vdW-DF gives CsKLi2Te2 (P-3m1) a volume of 35.0 Å³/atom.

PBEsol gives Ni2CoCa2 (C2/m, No. 12) (remark: not the ground state) a mean distance from the Co site to its 4 nearest neighbours of 2.354 Å.

MS0 gives Rb2SnMg2Te4 (C2/m) a volume of 36.8 Å³/atom.

HSE06+D3(BJ) predicts that 2H-TaS2 (P63/mmc) (+3% uniaxial strain along [11-20], other dimensions held) (remark: without LO-TO splitting) has a highest zone-center phonon of 418 cm-1. Measurements on unstrained TaS2 (2H, P63/mmc) find a highest zone-centre phonon of 404 cm⁻¹ (single crystal, 300 K, Raman spectroscopy).

r²SCAN+D3(BJ)-ATM gives KAsF4 (C2, No. 5) a lowest optical phonon at the zone centre (negative if imaginary) of 98.69 cm⁻¹, a mean electronic relative permittivity of 2.166 and a long-wavelength refractive index (mean over directions) of 1.472.

HSEsol+SOC gives RuMo3 (Immm, No. 71) a computed band gap of 0.00 eV. Measurements on RuMo3 (A15, Pm-3n) find a band gap of 0 eV (a metal, no gap).

r²SCAN0 predicts that Pb3Se2Te (Imm2, No. 44) (lattice fixed to that of Hg3Se2Te) has a computed band gap of 1.66 eV.

r2SCAN gives ordered Mg0.4Cd0.6S0.8Se0.2 (Imm2, No. 44) a density of 3.950 g/cm³, a mean distance to the nearest neighbour of 2.505 Å, a lattice constant a of 4.138 Å, a lattice constant b of 4.145 Å, a lattice constant c of 29.07 Å and a mean distance from the Cd site to its 4 nearest neighbours of 2.562 Å.